DFT results

## Ta₂O₂(Se₂O₅)(SeO₃)₂ (Pc, no. 7)
r2SCANh results
E_f: -1.60 eV atom⁻¹

## phoenicochroite (Pb₂CrO₅)
r2SCAN results
E_f: -1.67 eV atom⁻¹
measured: formation enthalpy -1172 kJ/mol, or -1.518 eV/atom (298.15 K, acid solution calorimetry)

## InGaN₂ (Pna2₁, no. 33)
r2SCAN results
magnetic moment per atom: 0.00 Bohr magnetons per atom

## Hg₂Cd₂ZnSe₅ (I4̄m2, no. 119), (001) surface
r2SCAN+rVV10 results
remark: may be polar
surface energy: 1.33 J/m2

## La₃IrSn (Pnma, no. 62), (301) surface
r2SCAN results
surface energy: 0.83 J/m2

## Tl₃AsSe₃ (R3m, no. 160), (123̄2) surface
r2SCAN+rVV10 results
surface energy: 0.34 J/m2

## CdInAsS (R3m), (01-15) surface
r2SCAN+rVV10 results
remark: may be polar
surface energy: 0.84 J/m2

## stannite Cu₂BeSnS₄
r2SCAN+rVV10 results
mass density: 4.39 g cm⁻³
formation energy with respect to competing phases: 25 meV per atom
energy of cohesion: 4.11 eV atom⁻¹